We ran PBE0 on KScTi2O6 in Amm2, no. 38 and found that its calculated band gap is 4.76 eV.
We ran DFT-PBEsol on KHgAs in P6_3mc, no. 186 and found that its volume is 32.7 Å³ per atom. Measurements on KHgAs (P63/mmc) find a volume of 29.24 Å³/atom (diffraction).
We ran PET-MAD-S 1.6 (machine-learned potential) on Zr2NbCN2 in Imm2, no. 44 and found that its volume is 12.0 Å³ per atom.
When GeHfO4 in Cmmm, no. 65 is calculated with PET-OMAD-S (machine-learned potential), the volume is 10.9 Å³ per atom. In experiments on GeHfO4 (I41/a), the volume is 10.34 Å³/atom (diffraction).
We ran DFT-r2SCAN on Sr2LaRuO6 in R-3, no. 148 and found that its formation energy is -2.67 eV per atom.
We ran DFT-r2SCAN on NbMoN2Br2 in P-6m2 and found that its density of states within about 0.2 eV of the Fermi level is 0.777 states/eV per atom.
We ran WC on TiN (same cell size and shape as ZrN) and found that its density of states within about 0.2 eV of the Fermi level is 0.579 states/eV per atom and its mean Fermi velocity is 5.521 10⁵ m/s.
We ran DFT-PBE on Sb2FeGaO6 in R3, no. 146 ((0001) biaxial strain, ε_∥ = -3%, ε_⊥ = 0) and found that its net magnetic moment is 0.50 μB per atom.
We ran DFT (LDA) on InB7N8 in Cmm2, no. 35 (under 2 GPa) and found that its calculated band gap is 2.30 eV.
When a two-dimensional structure of PbS is calculated with PBE0@PBE, the electron affinity is 2.30 eV.
We ran DFT-PBEsol on PtCoAl2 in P4/mmm and found that its bulk modulus is 194 GPa.
When LaF3 in Pnma, no. 62 (ε_[100] = +0.5%, uniaxial) is calculated with DFT-PBE (remark: without LO-TO splitting), the highest zone-center phonon frequency is 431 cm⁻¹.
When cubic perovskite KMgH3 (+1.5% (001) biaxial strain) is calculated with SevenNet-l3i5 (machine-learned potential) (remark: without LO-TO splitting), the highest zone-center phonon frequency is 970 cm⁻¹.
We ran DFT-PBEsol on ordered In0.5Ga0.5P in P3m1, no. 156 (same cell size and shape as InGaAs2) and found that its mean distance to the nearest neighbour is 2.498 Å and its mean distance from the P site to its 4 nearest neighbours is 2.548 Å.
When yavapaiite-type BaMoP2O8 (+0.8% (001) biaxial strain) is calculated with DFT-PBEsol, the longest distance from O to its first shell of neighbours is 1.565 Å and the strain normal to the (001) plane is -0.667 %.
We ran DFT-PBEsol on a sheet of MoSeTe (remark: doubtful) and found that its ionization potential is 5.55 eV.
We ran DFT-PBE on ordered GaP0.5Sb0.5 in P3m1, no. 156 (-1% (0001) biaxial strain) and found that its density of states within about 0.2 eV of the Fermi level is 0.057 states/eV per atom, its energy relative to the unstrained cell is 2.259 meV/atom and its mean in-plane stress, positive in tension is -1.364 GPa.
When In2Al2NAs3 in Pm, no. 6 (ε_[100] = +2.4%, uniaxial) is calculated with DFT (LDA), the volume is 20.8 Å³ per atom.
We ran DFT-PBE on Ba2ScTaO6 in P4/mmm, no. 123 (33% unlike-species pairs, P4/mmm ordering) and found that its calculated band gap is 1.21 eV. As measured, Ba2ScTaO6 (Fm-3m) has a band gap of 4.66 eV (powder, diffuse reflectance).
We ran PET-OMat-S (machine-learned potential) on PtCuAl in I4mm, no. 107 (under 3 GPa) and found that its volume is 13.6 Å³ per atom.
We ran DFT-PBE on ScAlO3 in Cm (+2% biaxial strain in the (100) plane, other dimensions held) (remark: doubtful) and found that its energy relative to the unstrained cell is 8.438 meV/atom.
We ran PBE+U on Gd2FeB4 in Ibam, no. 72 and found that its volume is 15.5 Å³ per atom.
When BiSb3STe2Se3 in Cm, no. 8 is calculated with PBE+D3(BJ), the volume is 28.5 Å³ per atom.
When PtGe2 in Pnnm, no. 58 is calculated with vdW-DF-cx, the density of states within about 0.2 eV of the Fermi level is 0.374 states/eV per atom.